[EAM (force field)] body-centered cubic tungsten, W(i)×, 32-atom simulation cell, with respect to the elemental phases: formation energy = 12.94 eV
[DFT (PBEsol)] Al2 As1 Sb1 (010) surface (Cm), d_slab = 10.6 Å: mean distance to the nearest neighbour = 2.639 Å, distance between the film's outermost nuclei = 8.621 Å, shortest distance between two atoms = 2.536 Å
[WC] HfTiO4 (C2/m), (100) surface, 12.1 Å film: ionization potential = 7.40 eV
[DFT (r2SCAN)] Hf1 N3 Nb1 Zr1 (11-20) surface (P3m1), d_slab = 9.5 Å: work function = 3.12 eV
[hybrid DFT (HSE06)] Ge1 Sb4 Se4 Sn1 Te4, nanosheet (remark: doubtful: it includes the strain energy of another functional's geometry): energy of mixing from SnGeSb4Te8 and SnGeSb4Se8 as such sheets = 16.85 meV/atom
[MACE-MPA-0 (machine-learned potential)] CsCl-type SrCd: volume = 33.9 Å³ per atom [measured: volume 32.07 Å³/atom (diffraction)]
[DFT (PBEsol)] BaSrAlNbO6 (I4/mmm): highest zone-centre vibration of the computed cell = 896.0 cm⁻¹
[DFT (r2SCAN)] Ge4 O16 Si2 Sn1 Ti1 (Pmm2): density = 5.642 g/cm³, mean distance to the nearest neighbour = 1.840 Å, lattice constant a = 6.218 Å, lattice constant b = 6.302 Å, lattice constant c = 5.778 Å, mean distance from Sn to its 6 nearest neighbours = 2.005 Å
[DFT (PBE)] Mg1 O3 Zn2 (P6_3mc), Mn(Zn) (site 2 of 2), 1 in every 12 substituted: theoretical gap between filled and empty levels = 0.000 eV
[DFT (r2SCAN)] orthorhombic NiGe (Pnma): density of states within about 0.2 eV of the Fermi level = 0.257 states/eV per atom
[DFT (PBEsol)] C1 N1 Zr2 (P4/nmm), v(N)×, supercell of 32 atoms: mean outward shift of the defect site's first shell of neighbours = 0.076 Å, largest shift of a host atom = 0.086 Å
[DFT (r2SCAN)] O4 Ta1 Ti1 (I4_1md), Pb(Ti), 1 in every 6 substituted: density of states within about 0.4 eV of the Fermi level = 0.178 states/eV per atom, spin polarisation near the Fermi level = 79.18 %, net spin moment of the cell = 4 μB, largest spin moment on one atom = 0.608 μB
[TPSS] Al1 Ga2 Sb3 (100) surface (Imm2), d_slab = 8.7 Å: ionization potential = 4.66 eV
[DFT (PBEsol)] O4 Si1 Sn1 (Pc), N(O) (site 3 of 4), with 6.25% nitrogen: theoretical gap between filled and empty levels = 1.001 eV
[HSE06@PBE] Li3 P1 S2 Se2 (C2), v(Li)× (site 1 of 2), supercell of 32 atoms: theoretical widest gap near the Fermi level = 1.944 eV, theoretical gap between filled and empty levels = 1.041 eV, net spin moment of the cell = 1 μB, largest spin moment on one atom = 0.168 μB
[DFT (PBE)] hafnium oxide (Pca2_1), v(Hf)×, supercell of 24 atoms: theoretical widest gap near the Fermi level = 3.852 eV, theoretical gap between filled and empty levels = 0.000 eV [measured: undoped HfO2 (P21/c): band gap 5.9 eV]